DFT results

r2SCAN+D4 predicts that KCuCl2 (I-42d) (+1.5% biaxial strain in the (001) plane) has a volume of 23.7 Å^3/atom.
PET-MAD-S 1.6 (machine-learned potential) gives ZrS (P4/nmm) (+2% biaxial strain in the (001) plane) a volume of 18.8 Å^3/atom. In experiments on unstrained ZrS (P4/nmm), the volume is 19.88 Å³/atom (diffraction).
HSE gives ordered Si2.5Ge0.5C2 (I-4m2) a volume of 11.9 Å^3/atom.
rVV10 gives TiSnS2Te2 (P3m1) a volume of 26.6 Å^3/atom.
HSE gives MoP (P-6m2) (ε_biax = +1% in the (0001) plane) a volume of 14.3 Å^3/atom. Experimentally, unstrained MoP (P-6m2) has a volume of 14.35 Å³/atom (diffraction).
GGA-PBEsol predicts that YZr3N4 (Pm-3m) has a volume of 12.3 Å^3/atom.
HISS predicts that LaRh2NiB (P4/mmm) has a volume of 14.6 Å^3/atom.
r2SCAN+D3(BJ) gives ZrSn2Te6 (C2/m) (remark: doubtful: it relaxed to a cell whose proportions differ from the given one's by over 8%) a volume of 32.3 Å^3/atom.